Calculated properties

| Crystal | Symmetry | System | Method | Remark | Result | experimental value |
|---|---|---|---|---|---|---|
| monoclinic K2AuAgTe2 | No. 12 | - | DFT-PBEsol | - | median energy of the optical transitions 3.745 eV; hole mass (harmonic mean over directions) 0.693 m_e | - |
| monoclinic MnCoPdAu6 | No. 8 | - | SevenNet-0 (machine-learned potential) | - | formation energy 0.03 eV/atom | - |
| monoclinic Ta4Pd3Au | No. 6 | - | DFT-HSE06 | - | formation energy -0.19 eV/atom | - |
| hexagonal CeRhIn | No. 189 | under biaxial strain of +1.5% in the (0001) plane | SOGGA11 | - | density of states within about 0.2 eV of the Fermi level 1.458 states/eV per atom; energy relative to the unstrained cell 2.293 meV/atom; mean in-plane stress, positive in tension 1.503 GPa | - |
| cubic MnIrCoGe | No. 216 | - | HSE12s | - | magnetic moment 1.40 μB/atom | - |
| orthorhombic MnPt5Co6 | No. 65 | - | DFT-PBEsol | - | density 15.07 g/cm³; mean distance to the nearest neighbour 2.593 Å; lattice constant a 3.725 Å; lattice constant b 11.19 Å; lattice constant c 7.319 Å; mean distance from the Pt site to its 12 nearest neighbours 2.623 Å | - |
| CaB2Te4 | I4/m | - | PET-OMAD-S (machine-learned potential) | - | lowest optical phonon at the zone centre (negative if imaginary) -87.11 cm⁻¹ | - |
| trigonal La3Y2LuO9 | No. 156 | under biaxial strain of -0.75% in the (10-10) plane | HSE12s | - | calculated smallest direct gap 5.269 eV | - |
| wurtz-stannite AgCd2GaS4 | - | biaxially strained by -4.5% in the (001) plane, cell otherwise fixed | DFT-HSE06 | - | calculated smallest direct gap 2.362 eV | unstrained AgCd2GaS4 (Pmn21): band gap = 2.28 eV (single crystal, 297 K, optical absorption edge) |
| tetragonal Mn3Co | No. 139 | - | optB88-vdW | - | density of states within about 0.2 eV of the Fermi level 1.421 states/eV per atom | - |
| triclinic Ti2Co3NiSiGe3 | No. 1 | +1% uniaxial deformation along [100] | DFT-HSE06 | - | density of states within about 0.2 eV of the Fermi level 0.417 states/eV per atom; energy relative to the unstrained cell 1.103 meV/atom; uniaxial stress, positive in tension 2.454 GPa | - |
| tetragonal ordered MnIn0.5Al0.5 | No. 123 | - | MACE-MPA-0 (machine-learned potential) | - | elastic constant C44 86.09 GPa; Poisson's ratio (Hill average) 0.288; longitudinal speed of sound in a polycrystal 5.152 km/s; transverse speed of sound in a polycrystal 2.809 km/s; elastic Debye temperature 376.1 K | - |
| Al6PAs2Sb3 | Cm | - | PET-MAD-S 1.6 (machine-learned potential) | - | lowest optical phonon at the zone centre (negative if imaginary) 49.19 cm⁻¹ | - |
| orthorhombic VW2Si6 | No. 71 | at a pressure of 8 GPa | PET-OMAD-S (machine-learned potential) | - | volume 12.6 Å³/atom | - |
| orthorhombic Ag2Cu2Al | No. 44 | -1% uniaxial deformation along [100] | SG4 | - | density of states within about 0.2 eV of the Fermi level 0.273 states/eV per atom | - |
| orthorhombic Zr2Ta2CN3 | No. 44 | - | DFT-r2SCAN | doubtful: it includes the strain energy of another functional's geometry | formation energy -1.05 eV/atom | - |
| CaCu5-type YCo5 | - | +2% uniaxial deformation along [11-20] | AM05 | - | density of states within about 0.2 eV of the Fermi level 1.519 states/eV per atom; spin polarisation near the Fermi level -78.22 %; largest spin moment on one atom 1.572 μB | unstrained YCo5 (CaCu5 type, P6/mmm): ordered moment = 1.77 μB (for Co, 2c site, neutron diffraction) |
| monoclinic Mg6Pd8SbAs | No. 10 | - | DFT-PBEsol | - | formation energy -0.65 eV/atom | - |
| full-Heusler MnCo2Ge | - | under biaxial strain of -0.8% in the (001) plane | DFT-PBEsol | - | volume 11.2 Å³/atom | - |
| hexagonal TiNi7 | No. 187 | - | DFT-HSE06 | doubtful | density of states within about 0.2 eV of the Fermi level 0.362 states/eV per atom | - |
| Ta7Co6 | R-3m | -0.5% biaxial strain in the (0001) plane | SevenNet-l3i5 (machine-learned potential) | - | volume 14.4 Å³/atom | - |
| trigonal TiMo3S6Te2 | No. 156 | lattice fixed to that of ZrMo3S6Te2 | rMS-RPBEl | - | density of states within about 0.4 eV of the Fermi level 0.229 states/eV per atom | - |
| monoclinic CoNiCu5 | No. 8 | - | EAM (force field) | - | shear modulus (Hill average) 59.60 GPa; Young's modulus (Hill average) 155.0 GPa; Poisson's ratio (Hill average) 0.300; longitudinal speed of sound in a polycrystal 4.842 km/s; transverse speed of sound in a polycrystal 2.587 km/s; elastic Debye temperature 380.1 K | - |
| CoNi5Al2 | I4/mmm | on the lattice of Ni5PtAl2 | DFT-PBEsol | - | density of states within about 0.2 eV of the Fermi level 1.015 states/eV per atom; spin polarisation near the Fermi level -67.12 %; largest spin moment on one atom 1.260 μB | - |